Calculated properties

r²SCAN+rVV10 run on cubic Ca6ClNPb2 (Fm-3m) finished: volume = 26.0 Å³ per atom
r²SCAN+rVV10 run on orthorhombic AlBa3BrS4 (Pnma) finished: volume = 28.0 Å³ per atom [observed: volume = 27.84 Å³/atom (296 K, diffraction)]
r²SCAN+rVV10 run on C26H26Br2O2P2 (P-1) finished: volume = 10.4 Å³ per atom
r²SCAN+rVV10 run on monoclinic F4H8N2Zn (P2_1/c) finished: volume = 7.6 Å³ per atom
DFT-r2SCAN run on Ca2Rh5Ga2Si (P4/mbm) finished: volume = 15.9 Å³ per atom
DFT-r2SCAN run on orthorhombic Ag4BaSr2 (Immm) finished: volume = 30.9 Å³ per atom
r²SCAN+rVV10 run on orthorhombic Cs2S2Te (Cmc2_1) finished: volume = 35.6 Å³ per atom
r²SCAN+rVV10 run on trigonal Ra3SeTe2 (P-3m1) finished: volume = 44.3 Å³ per atom
r²SCAN+U+rVV10 run on orthorhombic Br5CuMnTl2 (Cmc2_1) finished: volume = 28.4 Å³ per atom
r²SCAN+U run on rhombohedral CdMnO3 (R-3) finished: volume = 11.3 Å³ per atom
DFT-r2SCAN run on monoclinic Na2O6Si2Zn (C2/c) finished: volume = 13.1 Å³ per atom [observed: volume = 12.91 Å³/atom (293 K, diffraction)]
DFT-r2SCAN run on tetragonal CdCe2N2Se2 (P4_2/nmc) finished: volume = 20.9 Å³ per atom
DFT-r2SCAN run on monoclinic AgS3SrY (C2/m) finished: volume = 23.3 Å³ per atom
r²SCAN+U+rVV10 run on tetragonal Cl5Cs2SW (I4mm) finished: volume = 29.4 Å³ per atom
DFT-r2SCAN run on orthorhombic Fe4GeW (Imma) finished: volume = 12.7 Å³ per atom
r²SCAN+rVV10 run on monoclinic FH4NO4SSn (P2_1/c) finished: volume = 11.3 Å³ per atom
DFT-r2SCAN run on monoclinic C3Lu2Mo2 (C2/m) finished: volume = 14.0 Å³ per atom
DFT-r2SCAN run on tetragonal Al7Ca2Zn (P-4m2) finished: volume = 20.6 Å³ per atom
DFT-r2SCAN run on KCdBe2F8 (C2/m) finished: volume = 12.4 Å³ per atom
DFT-r2SCAN run on orthorhombic Li2O3Ta (Fddd) finished: volume = 9.5 Å³ per atom
DFT-r2SCAN run on monoclinic GaSn2Y8 (C2/m) finished: volume = 29.0 Å³ per atom
r²SCAN+U run on tetragonal Na4NpO5 (I4/m) finished: volume = 12.9 Å³ per atom [observed: volume = 13.10 Å³/atom (298 K, diffraction)]
DFT-r2SCAN run on tetragonal As2CuPdSr (P4/nmm) finished: volume = 19.2 Å³ per atom
DFT-r2SCAN run on monoclinic Mo5Ta (C2/m) finished: volume = 16.0 Å³ per atom
r²SCAN+rVV10 run on monoclinic NbTe4Ti (C2/m) finished: volume = 27.2 Å³ per atom
r²SCAN+U run on Zn2NiPoO6 (C2/c) finished: volume = 11.5 Å³ per atom
DFT-r2SCAN run on Sc3CoPd2 (P4/mmm) finished: volume = 17.1 Å³ per atom
DFT-r2SCAN run on cubic Cu3O12Te2Zn3 (I2_13) finished: volume = 11.0 Å³ per atom
DFT-r2SCAN run on tetragonal O8Rb3Ta (I-42m) finished: volume = 16.7 Å³ per atom [observed: volume = 16.76 Å³/atom (diffraction)]
DFT-r2SCAN run on trigonal CoFe5 (P-3m1) finished: volume = 11.5 Å³ per atom
DFT-r2SCAN run on tetragonal AlPt4Sc3 (P4/mmm) finished: volume = 16.9 Å³ per atom
DFT-r2SCAN run on orthorhombic Ba2Cu5Ga4 (Fmmm) finished: volume = 20.0 Å³ per atom